As measured, SnS (orthorhombic (GeS-type, Pnma)) has an electron affinity of 3.78 eV ((100) face, photoemission plus optical absorption). When the (100) surface of SnS (P4/nmm) (10.4 Å film) is calculated with DFT (r2SCAN), the electron affinity is 3.83 eV.

When the (010) facet of Ba$_5$Bi$_2$O$_2$ (C2/m) (film thickness 11.1 Å) is calculated with r²SCAN+D3(BJ)-ATM, the electron affinity is 2.02 eV.

When the (100) facet of H$_2$InO$_5$P (P-1) (film thickness 10.4 Å) is calculated with hybrid DFT (HSE06), the electron affinity is 4.28 eV.

We ran rVV10 on an ultrathin sheet of RhSbSe$_4$ (C2/m) (3 layers thick) and found that its electron affinity is 5.16 eV.